Simulation summary

With PBE, we obtain for cubic Laves phase HfV2 a volume per atom of 16.3 Å^3/atom. In experiments on HfV2 (Fd-3m), the volume is 16.87 Å³/atom (diffraction).
With PBE, we obtain for NaO3 (Imm2) a volume per atom of 14.3 Å^3/atom. In the lab, NaO3 (Imm2) shows a volume of 13.33 Å³/atom (diffraction).
Calculations on TlBaSnSbTe5 (Cmc21, orthorhombic) with r²SCAN+rVV10 yield a volume per atom of 35.6 Å^3/atom.
With r²SCAN+rVV10, we obtain for spinel MgIn2S4 a volume per atom of 22.3 Å^3/atom. As measured, it has a volume of 21.80 Å³/atom (diffraction).
With r2SCAN, we obtain for Ho6PtAu (Amm2, orthorhombic) a volume per atom of 27.3 Å^3/atom.
Calculations on CsLuGeS4 (R-3, rhombohedral) with r²SCAN+rVV10 yield a volume per atom of 31.6 Å^3/atom.
Calculations on NaLiGeF6 (P-31c, trigonal) with r²SCANh yield a volume per atom of 11.7 Å^3/atom.
With r²SCAN+U, we obtain for CoInGaO4 (R3m, rhombohedral) a volume per atom of 11.7 Å^3/atom.